DFT results

At the DFT-r2SCAN level, In2BiTe(001) surface (Cmcm, #63) (12.4 Å film) (remark: doubtful: the gap is so narrow that the bands may be crossed or inverted) shows a computed energy band gap of 0.13 eV.
At the DFT-HSE06 level, TiRuPtAl(110) surface (P4mm, #99) (8.9 Å film) shows a computed energy band gap of 0.00 eV.
Experimentally, bulk Sn (α) has a band gap of 0.0 eV (0 K, direct). According to MVS, bct Sn(101) surface (I4/mmm, #139) (10.3 Å film) has a computed energy band gap of 0.00 eV.
At the DFT (LDA) level, the (010) surface of Sc2MnFeCGe2 (Cm) (7.3 Å film) shows a computed energy band gap of 0.00 eV.
At the vdW-DF3-opt2 level, LaTiPt2Zn (I-4m2, #119) shows a computed energy band gap of 0.00 eV.
At the vdW-DF-C09 level, Sr5Sn2(001) surface (C2/c, #15) (8.4 Å film) (remark: doubtful: the gap is so narrow that the bands may be crossed or inverted) shows a computed energy band gap of 0.03 eV.
At the DFT-r2SCAN level, a (111) film of DyAl3 (about 7 Å thick, with Li for the outermost Dy) shows a computed energy band gap of 0.00 eV.
According to DFT-r2SCAN, ZrVAg(101) surface (P4/nmm, #129) (11.8 Å film) has a computed energy band gap of 0.00 eV.
At the PBEsol+DMFT level, TaNbWMo (Cmmm, #65) shows a computed energy band gap of 0.00 eV.
As measured, bulk Sr2Cu2ZnO2Se2 (I4/mmm) has a band gap of 2.16 eV (powder, diffuse reflectance). According to DFT-HSE06, Sr2Cu2ZnO2Se2(100) surface (I4/mmm, #139) (8.1 Å film) has a computed energy band gap of 1.41 eV.
According to DFT-PBEsol, CaPdZn2Ge(100) surface (Imm2, #44) (4.1 Å film) has a computed energy band gap of 0.00 eV.
In the lab, NbS2 (2H, P63/mmc) shows a band gap of 0 eV (a metal, no gap). According to PBEsol+DMFT, 3R-NbS2 (R3m, #160) has a computed energy band gap of 0.00 eV.
At the WC level, the (311) surface of MoCr (Fd-3m) (7.2 Å film) shows a computed energy band gap of 0.00 eV.
At the HISS level, Sc3CuO (Cmcm, #63) shows a computed energy band gap of 0.00 eV.
At the HSE12 level, Ti6CN2O3(100) surface (C2/m, #12) (6.4 Å film) shows a computed energy band gap of 0.00 eV.
At the evGW0@PBEsol level, MgZn2HgSeTe3 (Pm) shows a computed energy band gap of 1.57 eV.